Simulation summary

1. Ru2RhCo2 [R3m], (11-20) surface, 5.2 Å film: PBEsol DOS near E$_{F}$ (about ±0.2 eV) 1.548 states/eV per atom, spin polarization near the Fermi level -8.85 %, largest local spin magnetic moment μ$_{spin}$ 1.708 μB
2. Zr2N2S [P63/mmc]: LDA calculated min. direct gap 1.562 eV
3. rhombohedral TiSn$_{3}$S$_{4}$Te$_{4}$ [R3m, #160]: HSEsol calculated energy band gap 0.0 eV
4. orthorhombic Ru$_{2}$CoNi (110) [Pmmm, #47], 6.3 Å film: PBEsol average nearest-neighbour interatomic distance 2.501 angstrom, slab thickness between the outermost nuclei 4.100 angstrom, closest atom–atom distance 2.466 angstrom
5. CuAl2-type CrSb$_{2}$ (101), 4.2 Å film: r2SCAN (remark: doubtful: it includes the strain energy of another functional's geometry) specific surface energy 0.1 J/m^2
6. RbSrCO3F [P-6m2], (11-20) surface, 5.3 Å film: r2SCAN specific surface energy 0.5 J/m^2
7. GeBi2Te4 [R3m], sheet, 1 layer: MS2 (remark: doubtful) ionization potential (IP) 4.7 eV
8. trigonal CuInSe$_{2}$ (11$\bar{2}$0) [P3m1, #156], 6.1 Å film: PET-MAD-S 1.6 (machine-learned potential) specific surface energy 0.4 J/m^2
9. orthorhombic LaSO (110) [Cmce, #64], 10.9 Å film: PBE electron affinity (EA) 1.9 eV
10. beta-W-type Nb$_{3}$In: PW91 cell volume per atom 19 Å^3/atom [experimental value: volume 18.64 Å³/atom (diffraction)]
11. wurtzite AgBr [P63mc]: r2SCAN unit-cell parameter a 4.447 angstrom, lattice parameter c 7.115 angstrom
12. Ir2Pd3 [Immm], (001) surface, 20.3 Å film: PBE WF 4.7 eV